Computed values

Calculations on Li2CuPO4 (P3221) with DFT-HSE06 yield a calculated band gap of 4.13 eV. With HSE06 with spin-orbit coupling, we obtain for NaPb2BiSe4 (C2/m) a calculated band gap of 0.44 eV. Measurements on Pb3O4 (P42/mbc) find a band gap of 2.14 eV (red lead). With DFT-HSE06, we obtain for Pb3O4 (P42/mbc, tetragonal) a calculated band gap of 2.17 eV. In the lab, CaF2 (Fm-3m) shows a band gap of 11.8 eV. With DFT-HSE06, we obtain for CaF2 (P42/mnm, tetragonal) a calculated band gap of 8.93 eV.